B1WC gives BiSbSTeSe in #8 (ε_biax = +2% in the (100) plane, all other strains zero) a calculated band-gap energy of 0.76 eV.
r²SCAN gives Pb₃SnBa₂O₆ in #1 a calculated band-gap energy of 1.94 eV.
r²SCAN+rVV10 gives InMn₂CuTe₄ in #121 a calculated band-gap energy of 1.19 eV.
SCAN+rVV10 predicts that cubic BAs in F-43m (+2% uniaxial strain along [001]) has a calculated band-gap energy of 1.21 eV. When unstrained BAs (cubic (zinc blende), F-43m) is measured, the band gap is 1.82 eV (single crystal, 300 K, UV-visible absorption).
TM predicts that LuScN2 in P3m1 has a calculated band-gap energy of 0.00 eV.
GW (G0W0 from r²SCAN) predicts that ordered Ge₀.₅Si₀.₅C in #115 (at a pressure of 2 GPa) has a calculated band-gap energy of 2.40 eV.
RS-DDH predicts that NbTaLa₂S₈ in #5 has a calculated band-gap energy of 1.22 eV.
HSE predicts that ZnLiCsO₂ in #119 has a calculated band-gap energy of 4.15 eV.
HSE predicts that AuLuTe₂ in #166 has a calculated band-gap energy of 1.66 eV.
sX-LDA predicts that Rb2HgSe2 in I4/mmm has a calculated band-gap energy of 2.04 eV.
DFT-LDA predicts that GaScF₆ in #225 has a calculated band-gap energy of 6.66 eV.
DFT-LDA gives CuCaBa in #107 a calculated band-gap energy of 0.00 eV.
DD-PBE0 predicts that ordered Cd₀.₈₇₅Hg₀.₁₂₅Se in #156 has a calculated band-gap energy of 1.04 eV.
r²SCANh gives AlIn₄P₄As in #44 a calculated band-gap energy of 1.72 eV.
DD-r²SCANH predicts that ordered Ga₀.₅Al₀.₅N in #122 (-0.75% (001) biaxial strain) has a calculated band-gap energy of 4.93 eV.
r²SCAN0 predicts that CdLiPO₄ in #82 has a calculated band-gap energy of 6.13 eV.